{"formula": "Ca₂Ti₂MnO₈", "sg": "C2/m", "case": "(001)-plane biaxial strain: +1%", "xc": "PBEsol", "lattice constant a [Å]": 11.14, "lattice constant b [Å]": 6.087, "lattice constant c [Å]": 4.890, "density [g/cm³]": 3.845, "mean distance to the nearest neighbour [Å]": 1.957, "shortest distance from Ti to its first shell of neighbours [Å]": 1.903}
{"formula": "InB₅N₅P", "sg": "Cm", "xc": "r²SCAN+D3(BJ)", "calculated band gap [eV]": 0.0}
{"formula": "InGaAlP₃", "sg": "Cm", "case": "uniaxial strain ε = -3% along [010]", "xc": "PBE", "remark": "without LO-TO splitting", "highest zone-center phonon frequency [cm⁻¹]": 421}
{"formula": "PbInNH2", "sg": "P-6m2", "xc": "TPSS", "remark": "doubtful", "density of states within about 0.2 eV of the Fermi level [states/eV per atom]": 0.132}
{"formula": "MoO₃", "sg": "Pna2₁", "case": "+0.75% shear deformation between [001] and [010]", "xc": "LDA", "calculated smallest direct gap [eV]": 1.578, "expt.": "MoO3 (orthorhombic alpha-MoO3, Pnma): smallest direct gap 3.2 eV (nanostructure, diffuse reflectance spectroscopy)"}
{"formula": "BiSbS₃", "sg": "C2", "case": "(100)-plane biaxial strain: +3.6%", "xc": "PBE+D3(BJ)", "remark": "doubtful: it relaxed to a cell whose proportions differ from the given one's by over 8%", "volume [Å³ per atom]": 25}
{"formula": "InAl₄AsSb₄", "sg": "R3m", "case": "in the InGa₄AsSb₄ lattice", "xc": "PBE", "calculated band gap [eV]": 0.0}
{"formula": "Cd2SbNbAs4", "sg": "Pmm2", "xc": "r2SCAN", "volume [Å³ per atom]": 28}
{"formula": "B2 PdMn", "case": "(110)-plane biaxial strain: +1.5%", "xc": "PBEsol", "density [g/cm³]": 9.302, "mean distance to the nearest neighbour [Å]": 2.629, "shortest distance from Pd to its first shell of neighbours [Å]": 2.629, "longest distance from Pd to its first shell of neighbours [Å]": 2.681, "strain normal to the (110) plane [%]": -1.431}
{"formula": "NbWMo", "sg": "I4mm", "xc": "SCAN", "calculated band gap [eV]": 0.0}
{"formula": "ordered W₀.₂₅Mo₀.₇₅", "sg": "Cmmm", "xc": "PBE", "volume [Å³ per atom]": 16}
{"formula": "hcp Cu", "case": "initial structure: P-3m1", "xc": "PBE", "density of states within about 0.2 eV of the Fermi level [states/eV per atom]": 0.334, "mean Fermi velocity [10⁵ m/s]": 9.582, "energy relative to the hcp structure [meV/atom]": 0.00}
{"formula": "SrCaHf₂O₆", "sg": "P4/mmm", "xc": "r2SCAN", "remark": "doubtful: it includes the strain energy of another functional's geometry", "formation energy [eV per atom]": -3.7}
{"formula": "Ti2TaNbN4", "sg": "Pmm2", "xc": "PBEsol", "volume [Å³ per atom]": 10}
{"formula": "bcc Mo", "case": "(001)-plane biaxial strain: +1.6%", "xc": "rSCAN", "volume [Å³ per atom]": 16, "expt.": "unstrained Mo (Im-3m): volume 15.59 Å³/atom (diffraction)"}
{"formula": "Ge₉Si₅", "sg": "R3m", "case": "(0001)-plane biaxial strain: +1.6%", "xc": "Tersoff (force field)", "volume [Å³ per atom]": 22}
{"formula": "GeSb₂SeTe₃", "sg": "Cm", "case": "(010)-plane biaxial strain: -3%", "xc": "rev-vdW-DF2", "lattice constant a [Å]": 26.46, "lattice constant b [Å]": 4.297, "lattice constant c [Å]": 7.077, "density [g/cm³]": 6.441, "mean distance to the nearest neighbour [Å]": 2.874, "shortest distance from Te to its first shell of neighbours [Å]": 2.806}
{"formula": "LiMnPO₄", "sg": "Pnma", "case": "uniaxial strain ε = -3% along [001]", "xc": "PBEsol", "remark": "not the ground state", "longest distance from O to its first shell of neighbours [Å]": 1.564, "mean transverse strain [%]": 0.733}
{"formula": "LiCaAlF6", "sg": "P312", "xc": "PBEsol", "lowest optical phonon at the zone centre (negative if imaginary) [cm⁻¹]": 128.3}
{"formula": "Mn₂₃B₃C₃", "sg": "R3m", "xc": "PBE", "net magnetic moment [μB per atom]": 0.5}
{"formula": "MnTiPSb", "sg": "P3m1", "case": "at 2 GPa", "xc": "PBEsol", "lattice constant a [Å]": 3.446, "lattice constant c [Å]": 6.345, "density [g/cm³]": 6.503, "mean distance to the nearest neighbour [Å]": 2.438}
{"formula": "Ni₃Fe", "sg": "R-3m", "xc": "LDA", "net magnetic moment [μB per atom]": 1.1, "expt.": "Ni3Fe (Pm-3m): saturation moment per atom 1.183 μB (magnetic induction)"}
{"formula": "HfSiO₄", "sg": "I4₁md", "case": "external pressure of 15 GPa", "xc": "BLYP", "hole mass (harmonic mean over directions) [m_e]": 1.751}
{"formula": "ordered SnSe₀.₅S₀.₅", "sg": "Pmc2₁", "xc": "PBEsol", "remark": "doubtful: the gap is so narrow that the bands may be crossed or inverted", "calculated band gap [eV]": 0.1}
{"formula": "ordered Cd₀.₅Zn₀.₅S", "sg": "Cm", "case": "+5.4% shear deformation between [100] and [010]", "xc": "PBE0@PBE", "calculated smallest direct gap [eV]": 3.204}
{"formula": "In₂AlP₂Sb", "sg": "I-4m2", "case": "in the In₂AlAs₂Sb lattice", "xc": "PBE", "lowest optical phonon at the zone centre (negative if imaginary) [cm⁻¹]": 50.53}
{"formula": "PbSn₄S₅", "sg": "I4/mmm", "case": "uniaxial strain ε = -2% along [001]", "xc": "PBEsol", "lattice constant a [Å]": 4.089, "lattice constant c [Å]": 28.29, "density [g/cm³]": 5.913, "mean distance to the nearest neighbour [Å]": 2.802, "shortest distance from S to its first shell of neighbours [Å]": 2.777, "longest distance from S to its first shell of neighbours [Å]": 2.893, "expt.": "unstrained PbSn4S5 (montesite): density 5.66 g/cm³ (natural, massive; species status uncertain)"}
{"formula": "Fe₂Co₃Ni₃", "sg": "P-4m2", "xc": "PET-OMat-S (machine-learned potential)", "lowest optical phonon at the zone centre (negative if imaginary) [cm⁻¹]": 156.7}
{"formula": "VNbO₄", "sg": "Pmmm", "case": "collinear AFM, moments changing sign from one (001) plane to the next", "xc": "PBE", "net magnetic moment [μB per atom]": 0.1}
{"formula": "CoCuAl", "sg": "Imma", "case": "external pressure of 12 GPa", "xc": "PBE", "volume [Å³ per atom]": 12}
{"formula": "CSi7", "sg": "R3", "xc": "PBE", "lowest optical phonon at the zone centre (negative if imaginary) [cm⁻¹]": 151.3}
{"formula": "GaAl₂PAs₂", "sg": "P3m1", "case": "external pressure of 1.5 GPa", "xc": "PET-OMAD-S (machine-learned potential)", "volume [Å³ per atom]": 22}